DFT results

With PBEsol+DMFT, we obtain for the neutral Au_Ni defect (next to 1 Au, 7 In and 3 Ni) in intermetallic PdNiAuIn2 (space group No. 156) (30-atom host supercell) a long-time d-shell moment in the paramagnet (maximum over sites) of 0.071 Bohr magnetons and a maximum short-time (τ = 0) d-shell moment of 0.963 Bohr magnetons.
Calculations on a neutral Ca vacancy in Ca2Ag4Al5 (space group Fmmm) (33-atom cell) with vdW-DF2 yield an average DOS within approximately ±0.4 eV of the Fermi level of 0.368 states/eV per atom.
Calculations on Lu substituting for Yb in YbHg (space group Pm-3m) (1 in 16) with r2SCAN (remark: doubtful: the average over energy may be far from the value at the Fermi level itself, and can even change the other way) yield an average DOS within approximately ±0.4 eV of the Fermi level of 4.774 states/eV per atom.
With r2SCAN, we obtain for the neutral V_O defect in Mg2Ba2Sb2O (space group No. 194) (42 atoms per supercell, pure elements as reference) an E_form of 5.89 eV.
With r2SCAN, we obtain for yttrium osmium nickel germanide (Y2OsNiGe4) (space group No. 6) a calculated energy gap of 0.00 eV.
Calculations on the (100) surface of TaGa2Al (space group I4/mmm) (15.2 Å film) with optB88-vdW yield an electron work function of 4.50 eV.
With HSEsol, we obtain for intermetallic Y5PdIn4(101) (space group No. 123) (10.3 Å thick film) an average DOS within approximately ±0.2 eV of the Fermi level of 0.603 states/eV per atom.
With PBEsol, we obtain for ordered Zn0.5Cd0.5O2 (space group No. 14) a cell volume per atom of 11.0 Å3/atom.
With HSE06, we obtain for a (11-20) slab of NaKGe2As2 (about 8 Å thick, with indium in place of the outermost sodium) an EA of 2.56 eV.
Calculations on strontium silver zinc silicide (SrAgZnSi2) (space group No. 119) with PBEsol yield an elastic constant C33 of 156.7 GPa, an elastic constant C44 of 63.14 GPa, a Hill-averaged Poisson ratio of 0.230, an isotropic aggregate VP of 5.180 km/s, an isotropic aggregate VS of 3.069 km/s and a Debye characteristic temperature from elastic data of 379.5 K.
With SevenNet-0+D3(BJ) (machine-learned potential), we obtain for the neutral V_Ga defect (site 1 of 2) in strontium gallium oxide (SrGa4O7) (space group No. 31) (48 atoms per supercell, pure elements as reference) an E_form of 8.05 eV.
With SCAN, we obtain for tin cadmium mercury sulfide (SnCdHg2S4) (space group No. 82) (remark: doubtful: it includes the strain energy of another functional's geometry) an energy of mixing ΔE_mix (reference states: SnHg3S4 and SnCd3S4, both in space group I-42m) of 1.766 meV/atom.
Calculations on potassium lanthanum sulfide (KLaS2) (space group No. 166) with r2SCAN+D3(BJ)-ATM yield a cell volume per atom of 28.7 Å3/atom. Measurements on it find a volume of 28.79 Å³/atom (300 K, diffraction).
Calculations on the Hg_Na defect in cesium potassium sodium telluride (CsKNa2Te2) (space group No. 12) (1 out of 8) with PBEsol yield an a of 9.246 Å, a lattice parameter b of 5.339 Å, a unit-cell parameter c of 8.843 Å, a ⟨dNN⟩ (dopant site, 7-fold coordination) of 3.329 Å and a relative variation of the volume per atom of 0.029 %.
With HSE06+D3, we obtain for a neutral Mg vacancy (site 1 of 3) in Mg3CdSn2O6 (space group Pm) (24-atom cell) a calculated largest spacing between adjacent energy levels near the Fermi level of 1.117 eV and a calculated E_LUMO − E_HOMO of 1.117 eV.
Calculations on a neutral Ni-on-Si antisite (9-fold site) in HfNi6Si4 (space group P-6m2) (33-atom cell, from the pure elements) with PBEsol yield an E_form of 3.15 eV.